DFT results

As measured, KAuO2 (Pmmm) has a volume of 15.75 Å³/atom (diffraction). With r²SCAN, we obtain for KAuO$_{2}$ (space group Cmce, orthorhombic) a volume of 16.5 Å³ per atom.
Calculations on K2Li2SrBi2 (space group R-3m) with HSE06+D3 yield a volume of 29.6 Å³ per atom.
Calculations on CuGaAl4Se8 (space group P-42m) with r²SCAN yield a volume of 23.8 Å³ per atom.
Calculations on ZrNb$_{2}$C$_{3}$ (space group I4/mmm, tetragonal) with r²SCAN yield a volume of 11.8 Å³ per atom.
Experiment gives (SF3)(BF4) (Pnma) a volume of 13.77 Å³/atom (diffraction). With rev-vdW-DF2, we obtain for (SF3)(BF4) (space group P213) a volume of 19.2 Å³ per atom.
Calculations on SnNb$_{2}$O$_{5}$F (space group Pmm2, orthorhombic) with r²SCAN yield a volume of 14.3 Å³ per atom.
Calculations on Bi$_{2}$SbAsO$_{8}$ (space group P$\bar{1}$, triclinic) with r2SCAN+rVV10 yield a volume of 12.0 Å³ per atom.
With r²SCAN, we obtain for LiMg$_{2}$Nb$_{3}$B$_{12}$ (space group P6/mmm, hexagonal) a volume of 9.4 Å³ per atom.
Calculations on Ga$_{2}$As$_{2}$Te$_{5}$ (space group P$\bar{3}$m1, trigonal) with rev-vdW-DF2 yield a volume of 29.4 Å³ per atom.
Calculations on LiGaTi2O6 (space group R3) with r2SCANh yield a volume of 9.8 Å³ per atom.
In experiments on PtGe2 (Pnnm), the volume is 17.39 Å³/atom (diffraction). With r²SCAN, we obtain for PtGe$_{2}$ (space group Fm$\bar{3}$m, cubic) a volume of 18.2 Å³ per atom.
Calculations on ScSbO$_{4}$ (space group I4$_{1}$md, tetragonal) with r²SCAN yield a volume of 11.8 Å³ per atom.
Calculations on NaMgBi (space group P4/nmm, tetragonal) with r2SCAN+rVV10 yield a volume of 28.4 Å³ per atom.
Calculations on ordered Hf$_{0.5}$Ti$_{0.5}$S$_{3}$ (space group Pm, monoclinic) with HSE06+D3 yield a volume of 18.5 Å³ per atom.
Calculations on Pd$_{2}$Al$_{2}$O$_{7}$ (space group C2/m, monoclinic) with r²SCAN yield a volume of 12.2 Å³ per atom.
Calculations on Cs$_{2}$Ge$_{2}$Te$_{5}$ (space group C2/c, monoclinic) with r2SCAN+rVV10 yield a volume of 41.9 Å³ per atom.